Calculated properties

According to DFT (PBEsol), K2TlAsCl6 (space group R3) has a cell volume per atom of 31 Å³/atom.

At the HSE06 hybrid DFT level, intermetallic TaMo3Ru4Au4 (space group #44) shows a cell volume per atom of 16 Å³/atom.

At the HSE06 hybrid DFT level, AlPO2S2 (space group #1) shows a cell volume per atom of 20 Å³/atom.

At the r2SCAN meta-GGA level, CaV2O6 (space group C2/m) (+1% uniaxial strain along [001]) shows a cell volume per atom of 14 Å³/atom.

Experiment gives Ge (Fd-3m) a volume of 22.64 Å³/atom (298 K, diffraction). At the r2SCAN meta-GGA level, Ge (germanium) shows a cell volume per atom of 23 Å³/atom.

At the HSEsol level, Zr2CoGe (zirconium cobalt germanide) (space group #11) shows a cell volume per atom of 17 Å³/atom.

At the TM level, YTiN (yttrium titanium nitride) (space group #129) shows a cell volume per atom of 16 Å³/atom.

According to PET-MAD-S 1.6 (machine-learned potential), Cd3Zn3SeTe5 (space group #156) (pressurized to 0.5 GPa) has a cell volume per atom of 30 Å³/atom.

According to PET-MAD-S 1.6 (machine-learned potential), Ag2Cu2TiS4 (silver copper titanium sulfide) (space group #121) has a cell volume per atom of 20 Å³/atom.

Experimentally, MgNb2O6 (Pbcn) has a volume of 11.31 Å³/atom (diffraction). At the PBEsol+U level, MgNb2O6 (magnesium metaniobate) (space group #12) (remark: doubtful: the cells may differ in a second way, such as a distortion that only some of them made, so their differences needn't come from the stated change) shows a cell volume per atom of 12 Å³/atom.

At the SCAN+rVV10 level, Cs2Ga2BiAsO (space group #8) shows a cell volume per atom of 29 Å³/atom.

According to DFT (PBEsol), intermetallic Ta5Al (space group #65) has a cell volume per atom of 17 Å³/atom.

At the DFT-LDA level, intermetallic HfFe5 (space group #216) (pressurized to 5 GPa) shows a cell volume per atom of 12 Å³/atom.

According to DFT (PBEsol), intermetallic ZrCuIn2 (space group #123) has a cell volume per atom of 19 Å³/atom.

According to r2SCAN meta-GGA, YInSe2 (yttrium indium selenide) (space group #166) has a cell volume per atom of 29 Å³/atom.

At the DFT (PBEsol) level, intermetallic LiCuZn2 (space group #71) shows a cell volume per atom of 13 Å³/atom.

According to N12, ordered Ga0.5Al0.5N (space group #123) ([100] axis strained uniaxially by +1.5%) has a cell volume per atom of 9 Å³/atom.

According to r2SCAN meta-GGA, Fe6PbSi (iron lead silicide) (space group #123) (remark: doubtful: it relaxed to a cell whose proportions differ from the given one's by over 8%) has a cell volume per atom of 13 Å³/atom.

At the HSE06 hybrid DFT level, Al4NP2Sb (space group #115) shows a cell volume per atom of 19 Å³/atom.

At the rVV10 level, intermetallic PtAg3 (space group #221) shows a cell volume per atom of 18 Å³/atom.

When Co2N (Pnnm) is measured, the volume is 9.52 Å³/atom (diffraction). According to PET-OMAD-S (machine-learned potential), Co2N (dicobalt nitride) (space group #58) has a cell volume per atom of 9 Å³/atom.

At the DFT (PBEsol) level, SrLa2ZrO6 (space group R3) shows a cell volume per atom of 16 Å³/atom.

At the PET-MAD-S 1.6 (machine-learned potential) level, ScNbS4 (scandium niobium sulfide) (space group #13) shows a cell volume per atom of 20 Å³/atom.

At the SevenNet-l3i5 (machine-learned potential) level, Ba4Zn4SiGePb2 (space group #44) shows a cell volume per atom of 31 Å³/atom.

Experimentally, SrMoO4 (I41/a) has a volume of 14.55 Å³/atom (diffraction). According to PET-OMAD-S (machine-learned potential), tetragonal strontium molybdate(VI) has a cell volume per atom of 14 Å³/atom.

According to OFR2, ordered Mg0.25Cd0.75Te (space group #121) has a cell volume per atom of 34 Å³/atom.

According to PET-OMat-S (machine-learned potential), VMn3Sn2C2 (vanadium manganese tin carbide) (space group #156) has a cell volume per atom of 13 Å³/atom.

According to r2SCAN+SOC, TaAuCuZn (space group F-43m) has a cell volume per atom of 15 Å³/atom.

According to r2SCAN meta-GGA, HfTaCSb (space group P-6m2) has a cell volume per atom of 17 Å³/atom.

According to r2SCAN meta-GGA, intermetallic TiPdNiIn (space group #216) has a cell volume per atom of 15 Å³/atom.

When NbNi3 (I4/mmm) is measured, the volume is 12.14 Å³/atom (diffraction). According to r2SCAN meta-GGA, D022 NbNi3 has a cell volume per atom of 12 Å³/atom.

According to DFT (PBEsol), Ti2CuB2 (titanium copper boride) (space group #127) has a cell volume per atom of 11 Å³/atom.